Computed values

formula	space group	case	measured	theory	mean atomic volume [A^3/atom]
trigonal CuNiAl	P3m1, #156	-	-	EAM (force field)	13.0
tetragonal BaLuTe2Br	P4/mmm, #123	-	-	WC	35.6
cubic SrPbGe2O6	Fm-3m, #225	uniaxially strained by +1.5% along [111]	-	DFT (LDA)	11.1
cubic MnPtPdSn	F-43m, #216	P = 4 GPa	-	DFT-PBEsol	15.6
YLuSc2O6	P-3m1	-	-	DFT-PBEsol	13.1
Ga3NSb2	P3m1	-	-	DFT-PBEsol	22.6
hexagonal BaAu2Si	P63/mmc, #194	-	-	PET-OMAD-S (machine-learned potential)	24.1
rock salt mercury(II) selenide	Fm-3m, #225	P = 3 GPa	HgSe (F-43m) at ambient pressure: volume = 28.15 Å³/atom (diffraction)	DFT-r2SCAN	22.8